{"compound": "Al3P2As", "space_group": "I-4m2", "system": "+1% biaxial strain in the (001) plane", "method": "DD-RSH-CAM", "computed smallest direct gap [eV]": 2.675}
{"compound": "CaPbHf2O6", "space_group": "#44", "system": "+1% (100) biaxial strain", "method": "r²SCAN", "computed smallest direct gap [eV]": 3.918}
{"compound": "BaAgSi2P3", "space_group": "P21/m", "method": "TASK", "computed smallest direct gap [eV]": 2.439}
{"compound": "monoclinic Cu2GeS3", "space_group": "#9", "system": "+0.8% uniaxial deformation along [001]", "method": "r²SCAN", "computed smallest direct gap [eV]": 0.413, "measured": "unstrained Cu2GeS3 (Cc): band gap = 1.59 eV (exciton photoluminescence)"}
{"compound": "Rb2PtS2", "space_group": "#71", "method": "EV93", "computed smallest direct gap [eV]": 2.079}
{"compound": "KAlSbH", "space_group": "#160", "method": "PBEsol+D4", "computed smallest direct gap [eV]": 2.047}
{"compound": "W2SnS3Se3", "space_group": "#8", "system": "+0.8% (001) biaxial strain", "method": "TASK", "computed smallest direct gap [eV]": 0.612}
{"compound": "CsNaIn2Br4", "space_group": "P2/m", "method": "HSE", "computed smallest direct gap [eV]": 2.919, "hole effective mass (harmonic mean over directions) [m0]": 1.074, "G_Hill [GPa]": 5.42, "Young's modulus E in the Hill approximation [GPa]": 14.34, "ν (Hill average)": 0.324, "polycrystalline longitudinal sound velocity [km s⁻¹]": 2.346}
{"compound": "In6NP2As3", "space_group": "#156", "method": "LC-ωPBE", "computed smallest direct gap [eV]": 3.894}
{"compound": "8H-SiC", "space_group": "P63mc", "system": "-0.5% biaxial strain in the (0001) plane", "method": "HSE12s", "computed smallest direct gap [eV]": 3.912, "measured": "unstrained SiC (cubic, F-43m): smallest direct gap = 6.0 eV (300 K)"}
{"compound": "MgCd2SSe2", "space_group": "P3m1", "method": "r²SCAN", "computed smallest direct gap [eV]": 1.372}
{"compound": "2H-ScCuO2", "space_group": "P63/mmc", "method": "WC", "computed smallest direct gap [eV]": 2.319, "measured": "ScCuO2 (3-layer polytype, R-3m): optical gap = 3.88 eV (powder, UV-vis absorption spectra)"}
{"compound": "AgMn2GaTe4", "space_group": "#121", "method": "HSE", "computed smallest direct gap [eV]": 2.188, "largest local magnetic moment (spin contribution) [Bohr magnetons]": 4.598}
{"compound": "CuAu-type CuInSe2", "method": "HSE", "computed smallest direct gap [eV]": 0.692, "measured": "CuInSe2 (I-42d): band gap = 1.04 eV (298 K)"}
{"compound": "Li2TiF6", "space_group": "#225", "method": "B3PW91", "computed smallest direct gap [eV]": 7.364, "median of the energy distribution of optical transitions [eV]": 11.61}
{"compound": "Sc2O3", "space_group": "P63/mmc", "system": "on the lattice of In2O3", "method": "HSE", "computed smallest direct gap [eV]": 4.734, "measured": "unstrained Sc2O3 (Ia-3): band gap = 5.7 eV"}
{"compound": "ordered CdS0.6Se0.4", "space_group": "#166", "method": "HSE", "remark": "doubtful", "computed smallest direct gap [eV]": 1.071}
{"compound": "Cd6SeTe5", "space_group": "#156", "method": "GLLB-SC", "computed smallest direct gap [eV]": 1.046}
{"compound": "wurtzite GaP", "space_group": "#186", "system": "+1% (11-20) biaxial strain", "method": "sX-LDA", "computed smallest direct gap [eV]": 1.766, "measured": "GaP (P63mc): band gap = 2.19 eV (nanostructure, film, 10 K, photoluminescence excitation)"}
{"compound": "Ga2AlAs3", "space_group": "P3m1", "system": "at 2 GPa", "method": "HSE12s", "computed smallest direct gap [eV]": 1.981}
{"compound": "ordered Rb2S0.5Se0.5", "space_group": "#166", "system": "at the lattice parameters of K4SSe", "method": "ωB97X", "computed smallest direct gap [eV]": 7.393}
{"compound": "In2GaAlO6", "space_group": "#187", "system": "under an applied pressure of 5 GPa", "method": "AM05", "computed smallest direct gap [eV]": 2.333}
{"compound": "ordered K0.2Na0.8Cl", "space_group": "#166", "method": "HSE", "computed smallest direct gap [eV]": 6.355}
{"compound": "SrZn2F6", "space_group": "#162", "method": "GGA-PBEsol", "computed smallest direct gap [eV]": 4.818}
{"compound": "AuCd2AlSe4", "space_group": "#121", "method": "MN15", "computed smallest direct gap [eV]": 2.547}
{"compound": "Te2Se", "space_group": "P63mc", "system": "at 6 GPa", "method": "HISS", "computed smallest direct gap [eV]": 0.578}
{"compound": "Li2MgCdN2", "space_group": "R3m", "system": "on the lattice of Li2MgZnN2", "method": "WC", "computed smallest direct gap [eV]": 0.929}
{"compound": "HgZnSeTe", "space_group": "#156", "method": "PBEsol0+SOC", "remark": "doubtful: the cell isn't fully relaxed", "computed smallest direct gap [eV]": 0.475}
{"compound": "LiYCl4", "space_group": "#12", "system": "+1% uniaxial deformation along [010]", "method": "DD-r2SCANH+SOC", "computed smallest direct gap [eV]": 7.307}
{"compound": "NaYIn2Br6", "space_group": "R3", "system": "+1.8% shear strain between [0001] and [11-20]", "method": "HISS", "computed smallest direct gap [eV]": 4.560, "energy relative to the unstrained structure [meV/atom]": 0.223, "shear component of the stress tensor [GPa]": 0.114}
{"compound": "Ba2HFCl2", "space_group": "#115", "system": "at the lattice parameters of Sr2HFCl2", "method": "HSE12", "computed smallest direct gap [eV]": 5.063}
{"compound": "KCa2Cd2As3", "space_group": "#166", "method": "r²SCAN", "computed smallest direct gap [eV]": 0.277}